Calculated properties

Lu-Ag compound LuAg4 [I4/m] | BEEF-vdW | average volume per atom: 19.9 A^3/atom; vs observed: volume = 18.50 Å³/atom (diffraction)
SrSnP2O8 [C2/m] | r²SCAN | average volume per atom: 13.3 A^3/atom; vs observed: SrSnP2O8 (C2/c): volume = 13.23 Å³/atom (293 K, diffraction)
WAsS5 [C2/c] | r²SCAN | calculated band gap: 0.00 eV
Sc-Fe-Sn compound Sc3FeSn [Pm-3m] | PET-OMat-S (machine-learned potential) | average volume per atom: 22.0 A^3/atom
strontium bismuth selenide (Sr3Bi2Se6) [R-3m] | rev-vdW-DF2 | average volume per atom: 29.8 A^3/atom
iron indium antimonide (Fe6InSb) [P4/mmm], +3.6% biaxial strain parallel to (001), zero out-of-plane strain | HSE12 | magnetization M: 2.31 μB per atom
3R-molybdenum disulphide, strained +1.5% in shear between [1-100] and [0001] | non-SCC DFTB+LJ (tight binding) | harmonic mean of the directional hole effective masses: 0.738 m₀; vs observed: unstrained MoS2 (2H, P63/mmc): hole mass = 0.8 m_e (in the basal plane, 20 K, ARPES)
lutetium silver oxide (LuAgO2) [P63/mmc] | BEEF-vdW | G_H: 31.81 GPa | VRH Young's modulus: 86.58 GPa | elastic tensor component C11: 168.1 GPa | elastic tensor component C12: 51.07 GPa | elastic tensor component C13: 66.10 GPa
ilmenite-type calcium stannate | HSE06+BSE | n(589 nm) with excitonic effects: 2.011
FePtAl [P63/mmc] | GGA-PBEsol | DOS near E_F (about ±0.2 eV): 0.948 states/eV per atom | spin polarisation in the vicinity of the Fermi level: -61.10 % | G_H: 37.29 GPa | VRH Young's modulus: 104.5 GPa | elastic tensor component C11: 279.1 GPa | elastic tensor component C12: 175.7 GPa
Cs2KRbMg2Cd2Sb4 [Fmm2], [100] axis strained uniaxially by -1.2% | HSE | longest center-to-vertex distance in the Rb coordination polyhedron: 4.380 Å | average lateral strain: 0.318 %
USiS [P4/nmm], (001) biaxial strain, ε = +0.8% | TM | calculated band gap: 0.00 eV